ordered Mg<sub>0.25</sub>Cd<sub>0.25</sub>Zn<sub>0.5</sub>S (space group P3m1, trigonal), +1% biaxial strain in the (0001) plane / r2SCAN / mean atomic volume 22.0 Å^3/atom
SrZrCo<sub>4</sub>As<sub>4</sub> (space group C2/m, monoclinic), spins alternating (110) planes / PBE / net spin moment 0.00 μB/atom
CuAl2-type Mo<sub>2</sub>B / PBEsol / density of states N(E) averaged over approximately E<sub>F</sub> ± 0.2 eV 0.699 states/eV per atom
Ba2TiSnO6 (space group P4mm), +0.5% biaxial strain in the (001) plane / PET-MAD-S 1.6 (machine-learned potential) / strain energy E<sub>s</sub> 0.685 meV per atom / half-trace of the in-plane stress tensor (compression negative) 1.597 GPa
Li<sub>3</sub>Cu<sub>3</sub>PAs (space group P3m1, trigonal) / PBEsol / lattice constant a 4.067 Å / c-axis length 7.457 Å / ρ 4.934 g cm⁻³ / mean nearest-neighbor separation 2.400 Å / distance from arsenic to the closest atom in its first coordination shell 2.393 Å / first-shell As bond distance (max.) 2.725 Å
WAsBr (space group P-6m2) / LDA / density of states N(E) averaged over approximately E<sub>F</sub> ± 0.2 eV 0.769 states/eV per atom
HfZrTiN<sub>3</sub> (space group P3m1, trigonal), -3% biaxial strain in the (0001) plane / vdW-DF2 (remark: doubtful: the k-mesh, or the interpolation on it, may be too coarse) / density of states N(E) averaged over approximately E<sub>F</sub> ± 0.2 eV 0.338 states/eV per atom
YGa2Al3N6 (space group P3m1) / PET-OMat-S (machine-learned potential) / E<sub>form</sub> -1.04 eV/atom
hcp Fe (space group P6<sub>3</sub>/mmc, hexagonal) / PBEsol / mean atomic volume 9.8 Å^3/atom; vs experimental value: Fe (Im-3m): volume = 11.64 Å³/atom (10 K, diffraction)
η2-AlCu (space group C2/m, monoclinic), +3% biaxial strain in the (001) plane, other dimensions held / EAM (force field) / strain energy E<sub>s</sub> 26.88 meV per atom / half-trace of the in-plane stress tensor (compression negative) 9.341 GPa
K<sub>2</sub>CuBiBr<sub>6</sub> (space group Fm-3m, cubic) / PBE / ρ 4.090 g cm⁻³ / mean nearest-neighbor separation 2.920 Å / lattice constant a 11.05 Å / average distance from the Br site to its 2 nearest neighbors 2.762 Å
Sr<sub>2</sub>PbSnF<sub>8</sub> (space group P4mm, tetragonal) / PBE+D3(BJ) / ρ 5.524 g cm⁻³ / mean nearest-neighbor separation 2.311 Å / lattice constant a 4.417 Å / c-axis length 10.06 Å / average Sr-site bond length (first coordination sphere) 2.761 Å
GdCu<sub>4</sub>Ga<sub>4</sub>Al<sub>4</sub> (space group I4/mmm, tetragonal) / PBE+U / net spin moment 0.00 μB/atom
ordered Sn<sub>0.125</sub>Si<sub>0.375</sub>Ge<sub>0.5</sub> (space group Amm2, orthorhombic), -1.2% uniaxial strain along [010] / GFN1-xTB (tight binding) / theoretical band-gap energy 0.00 eV
Ca<sub>4</sub>GeN<sub>4</sub> (space group P2<sub>1</sub>/c, monoclinic) / PBEsol (remark: doubtful) / directional harmonic mean hole mass ⟨1/m<sub>h</sub>*⟩⁻¹ 1.160 mₑ
MgAl2CGe (space group P3m1), at 3 GPa / LDA / density of states N(E) averaged over approximately E<sub>F</sub> ± 0.2 eV 0.178 states/eV per atom
LaPd<sub>2</sub> (space group P6/mmm, hexagonal) / r2SCAN / density of states N(E) averaged over approximately E<sub>F</sub> ± 0.2 eV 0.535 states/eV per atom / ⟨v<sub>F</sub>⟩ 4.666 10⁵ m/s
Zn2InAl3O8 (space group Cm), -3% biaxial strain in the (100) plane / MACE-MPA-0 (machine-learned potential) / mean atomic volume 10.4 Å^3/atom
FeNiSi<sub>2</sub> (space group P2<sub>1</sub>, monoclinic), -3% biaxial strain in the (001) plane / PBE / strain energy E<sub>s</sub> 25.56 meV per atom / half-trace of the in-plane stress tensor (compression negative) -12.63 GPa
Fe<sub>2</sub>PtNi (space group I4/mmm, tetragonal) / PBEsol / basal-plane ρλ 7.715 10⁻¹⁶ Ω m² / (ρλ)_c 8.624 10⁻¹⁶ Ω m²
barium hexafluorostannate (BaSnF₆) (space group R3̄, #148) / PBEsol / CBM effective mass 0.62 mₑ
Pb5S2Se3 (space group Immm), at 0.5 GPa / WC / mean atomic volume 27.6 Å^3/atom
In<sub>2</sub>GaAsSb<sub>2</sub> (space group Imm2, orthorhombic) / r2SCAN / theoretical band-gap energy 0.00 eV
Cu<sub>2</sub>CrO<sub>4</sub> (space group C2/c, monoclinic) / vdW-DF-cx (remark: doubtful) / mean atomic volume 10.2 Å^3/atom
ordered InSe<sub>0.5</sub>S<sub>0.5</sub> (space group P-6m2, hexagonal) / PET-OMat-S+D3(BJ) (machine-learned potential) / shear modulus (VRH average) 16.01 GPa / isotropic Young's modulus in the Voigt–Reuss–Hill (VRH) scheme 40.93 GPa / stiffness matrix element C11 70.73 GPa / stiffness matrix element C12 27.14 GPa / stiffness matrix element C13 13.29 GPa / stiffness matrix element C33 41.69 GPa
ZrN (space group Fm-3m, cubic), at 9 GPa / PBEsol / mean atomic volume 11.4 Å^3/atom; vs experimental value: ZrN (Fm-3m) at ambient pressure: volume = 11.99 Å³/atom (diffraction)
Sn2Ge3Si3 (space group P3m1) / LDA / mean atomic volume 23.5 Å^3/atom
In (space group R-3m) / PBEsol / mean atomic volume 26.0 Å^3/atom; vs experimental value: In (I4/mmm): volume = 26.14 Å³/atom (diffraction)
MnFeOS (space group R3m, rhombohedral) / PBEsol (remark: doubtful) / E<sub>form</sub> -0.61 eV/atom
IrCo<sub>2</sub>Ag (space group P4/mmm, tetragonal) / MS2 / net spin moment 1.26 μB/atom
Ca<sub>4</sub>Cl<sub>5</sub>F<sub>3</sub> (space group P-43m, cubic) / r2SCAN (remark: doubtful) / directional harmonic mean hole mass ⟨1/m<sub>h</sub>*⟩⁻¹ 1.047 mₑ
CsCoNiF<sub>6</sub> (space group Imma, orthorhombic) / PBE+U / mean atomic volume 15.7 Å^3/atom